{"compound": "PbCl2", "system": "sheet, in-plane strain: +4.5%, biaxial", "method": "WC", "min. optical phonon freq. at Γ (imag. as negative) [cm-1]": 70.11}
{"compound": "HgZn2O3", "space_group": "Cm", "method": "SevenNet-l3i5 (machine-learned potential)", "isotropic shear modulus μ (Hill approximation) [GPa]": 19.70, "Young's modulus (Voigt–Reuss–Hill average) [GPa]": 55.74, "Voigt-Reuss-Hill Poisson ratio ν_VRH": 0.415, "longitudinal sound velocity vl (polycrystalline) [km/s]": 4.271, "transverse wave speed cT in a polycrystalline solid [km/s]": 1.631, "θD from elastic constants [K]": 227.6}
{"compound": "WC-type HfS", "space_group": "P-6m2", "method": "DFT-LDA", "volume [Å3/atom]": 16.3}
{"compound": "NbAl5", "space_group": "P-3m1", "method": "r²SCAN", "min. optical phonon freq. at Γ (imag. as negative) [cm-1]": 26.93}
{"compound": "TlInSSe", "space_group": "R3m", "method": "AM05", "remark": "without LO-TO splitting", "highest optical phonon frequency at Γ [cm-1]": 223}
{"compound": "GeAl2SiO6", "space_group": "P-6m2", "system": "at 3 GPa", "method": "revPBE", "volume [Å3/atom]": 10.8}
{"compound": "HfMoTiN3", "space_group": "Imm2", "system": "+3% (001) biaxial strain", "method": "GGA-PBE", "volume [Å3/atom]": 10.9}
{"compound": "fluorite-type PtAl2", "space_group": "Fm-3m", "method": "WC", "volume [Å3/atom]": 17.2, "observed": "volume = 17.20 Å³/atom (diffraction)"}
{"compound": "TaNbN2", "space_group": "Fdd2", "method": "DFT-LDA", "remark": "doubtful: it includes the strain energy of another functional's geometry", "heat of formation [eV atom⁻¹]": -1.53}
{"compound": "Ba2PdO3", "space_group": "Immm", "method": "MACE-MPA-0 (machine-learned potential)", "heat of formation [eV atom⁻¹]": -2.06}
{"compound": "L12 FePd3", "space_group": "Pm-3m", "method": "GGA-PBE", "volume [Å3/atom]": 14.7}
{"compound": "SnMgSeTe", "space_group": "P3m1", "method": "PET-MAD-S 1.6 (machine-learned potential)", "heat of formation [eV atom⁻¹]": -0.65}
{"compound": "La2O3", "space_group": "P6/mmm", "system": "started as P-62m", "method": "PBE+D3(BJ)", "volume [Å3/atom]": 22.8, "observed": "La2O3 (Ia-3): volume = 18.62 Å³/atom (diffraction)"}
{"compound": "Mo2Se3Te", "space_group": "P3m1", "system": "+1% [11-20] uniaxial strain", "method": "vdW-DF-C09", "remark": "doubtful", "electron effective mass [m_0]": 0.57}
{"compound": "AsI3", "system": "sheet, +0.5% biaxial strain in its plane", "method": "HSE06@PBE", "computed min. direct gap [eV]": 2.951}
{"compound": "Ga3AlP3As", "space_group": "Cm", "method": "r²SCAN+rVV10", "hole eff. mass (directional harmonic avg.) [m_0]": 0.230}
{"compound": "Mn3Co3Sn2", "space_group": "P4mm", "system": "+2.25% uniaxial strain along [100]", "method": "GGA-PBE", "remark": "not the ground state", "total magnetic moment per atom [μB per atom]": 1.42}
{"compound": "RuCoNiSi6", "space_group": "P3m1", "method": "r²SCAN+rVV10", "N(E) within ~0.2 eV of EF [states/eV per atom]": 0.311}
{"compound": "Pb2HfZrO6", "space_group": "P4/mmm", "method": "GGA-PBEsol", "remark": "without LO-TO splitting", "highest optical phonon frequency at Γ [cm-1]": 758}
{"compound": "W2Mo5N7", "space_group": "P-6m2", "system": "+1% biaxial strain in the (0001) plane", "method": "PET-MAD-S 1.6 (machine-learned potential)", "strain energy per atom [meV/atom]": 3.224, "direction-averaged in-plane stress σip (positive for tension) [GPa]": 4.897}
{"compound": "ScZr3Al12", "space_group": "P4mm", "method": "MACE-MPA-0 (machine-learned potential)", "elastic modulus C44 [GPa]": 76.34}
{"compound": "MgI2", "space_group": "R-3m", "method": "DFT-LDA", "elastic modulus C33 [GPa]": 29.75, "elastic modulus C44 [GPa]": 7.21, "Voigt-Reuss-Hill Poisson ratio ν_VRH": 0.267}
{"compound": "W2Mo2S7Se", "space_group": "Pm", "method": "PBE+D3(BJ)", "heat of formation [eV atom⁻¹]": -0.95}
{"compound": "V6PN2", "space_group": "P-31m", "system": "P-31m ordering, 33% unlike pairs", "method": "GGA-PBE", "volume [Å3/atom]": 11.9}